First-principles data

Q: What does DFT (LDA) give for NaLiSe (space group F-43m)?
A: The hole conductivity effective mass (directional harmonic mean) is 0.654 m0.

Q: What does DFT (r2SCAN) give for Zr2VSnSe8 (space group P-3m1) (remark: doubtful: it includes the strain energy of another functional's geometry)?
A: The enthalpy of formation is -1.06 eV per atom.

Q: What does SCAN give for LaPbAlTiO6 (space group P42/mmc) (remark: doubtful: it includes the strain energy of another functional's geometry)?
A: The enthalpy of formation is -3.13 eV per atom.

Task: estimate the DFT-PBE result for NbTi2MoN4 (space group P4/mmm).
Answer: average DOS within approximately ±0.2 eV of the Fermi level 0.539 states/eV per atom

Task: estimate the DFT (LDA) result for ordered GaTe0.5Se0.5 (space group P-6m2).
Answer: enthalpy of formation -0.42 eV per atom

Q: What does PET-OMat-S (machine-learned potential) give for TiAgIr2 (space group P4/mmm)?
A: The min. optical phonon freq. at Γ (imag. as negative) is 88.32 cm⁻¹.

Task: estimate the DFT (r2SCAN) result for pyrochlore Lu2Ti2O7 (space group Fd-3m) (2 GPa).
Answer: calculated band gap 3.08 eV

Q: What does DFT-PBE give for Sr2ZrSnO6 (space group P4/m)?
A: The calculated min. direct gap is 3.913 eV.

Task: estimate the PET-MAD-S 1.6 (machine-learned potential) result for Heusler AuAgZn2.
Answer: volume per atom 15.6 Å³/atom
Measurements on it find a volume of 15.60 Å³/atom (diffraction).

Q: What does r2SCAN+D3(BJ) give for HfSSe (space group R3m) (+1.2% uniaxial strain along [1-100])?
A: The average transverse strain is -0.278 %.

Q: What does rev-vdW-DF2 give for Ge2NF (space group Aem2) (1.5 GPa)?
A: The calculated min. direct gap is 0.563 eV.

Task: estimate the SCAN result for willemite-II Si3N4 (remark: doubtful: it includes the strain energy of another functional's geometry).
Answer: energy relative to the P63/m phase 98.71 meV per atom

Task: estimate the GLLB-SC result for α-LiAlO2 (ε_biax = +0.5% in the (0001) plane).
Answer: calculated band gap 10.01 eV

Task: estimate the DFT-PBEsol result for ordered AlP0.5As0.5 (space group Pmn21) (lattice parameters set to Ga2PAs values).
Answer: calculated band gap 1.56 eV

Q: What does MACE-MPA-0+D3(BJ) (machine-learned potential) give for YLuAl2O6 (space group P-3m1) (+1.6% biaxial strain in the (10-10) plane, other dimensions held)?
A: The strain energy per atom is 7.347 meV per atom and the avg. in-plane stress (+ = tension) is 6.176 GPa.

Q: What does DFT-PBE give for ordered PtGe0.25Si0.75 (space group Pm) (ε_biax = +0.5% in the (001) plane)?
A: The average DOS within approximately ±0.2 eV of the Fermi level is 0.248 states/eV per atom, the strain energy per atom is 0.566 meV per atom and the avg. in-plane stress (+ = tension) is 1.180 GPa.

Q: What does DFT-PBEsol give for InNbO4 (space group C2/m)?
A: The volume per atom is 14.2 Å³/atom.
In experiments on InNbO4 (P2/c), the volume is 11.96 Å³/atom (diffraction).

Q: What does WC give for HfNiGe2 (space group Pmmn)?
A: The volume per atom is 15.5 Å³/atom.

Task: estimate the PET-MAD-S 1.6 (machine-learned potential) result for SiC7 (space group P-43m).
Answer: bulk modulus 361 GPa

Task: estimate the DFT-PBE result for ScLiC2 (space group P4/nmm).
Answer: calculated density 2.906 g/cm3, average nearest-neighbor distance 1.771 Å, unit-cell edge length a 3.350 Å, c lattice constant 7.729 Å and average distance from the Li site to its 8 nearest neighbors 2.291 Å

Q: What does DFT-PBEsol give for ThGeO4 (space group I41/amd) (under uniaxial strain of -2% in the [100] direction) (remark: without LO-TO splitting)?
A: The highest-frequency Γ mode without LO–TO splitting is 819 cm⁻¹.

Q: What does DFT (LDA) give for BaReH9 (space group P63/mmc)?
A: The enthalpy of formation is -0.55 eV per atom.

Task: estimate the LAK result for KSbO3 (space group R-3).
Answer: average electron effective mass 0.43 m0

Q: What does RPBE give for a sheet of SnSeS?
A: The electron affinity χ is 5.25 eV.

Task: estimate the MACE-MPA-0 (machine-learned potential) result for cubic perovskite KNbO3 (ε_biax = +2% in the (001) plane).
Answer: min. optical phonon freq. at Γ (imag. as negative) -304.1 cm⁻¹

Q: What does PBE+U give for V3BiO4F6 (space group I4/mmm)?
A: The net magnetic moment μ is 0.00 μ_B/atom.

Q: What does DFT-PBEsol give for ScCu2PS2 (space group I4/mmm) (under uniaxial strain of -2% in the [100] direction)?
A: The volume per atom is 17.6 Å³/atom.

Task: estimate the SCAN result for Ru2Co2PdSi10 (space group R3m).
Answer: average DOS within approximately ±0.4 eV of the Fermi level 0.335 states/eV per atom

Q: What does DFT-PBE give for Cd2InAl3O8 (space group Cm) (+3% biaxial strain in the (001) plane)?
A: The average electron effective mass is 0.26 m0.

Task: estimate the CHGNet 0.3.0 (machine-learned potential) result for spinel LiV2O4 (ε_biax = +0.75% in the (001) plane).
Answer: strain energy per atom -0.343 meV per atom and avg. in-plane stress (+ = tension) -0.065 GPa

Q: What does SCAN give for LuScO3 (space group Pnma)?
A: The calculated min. direct gap is 5.165 eV.

Q: What does DFT-PBE give for VTaCSi (space group R3m) (ε_biax = +1.2% in the (0001) plane)?
A: The volume per atom is 13.1 Å³/atom.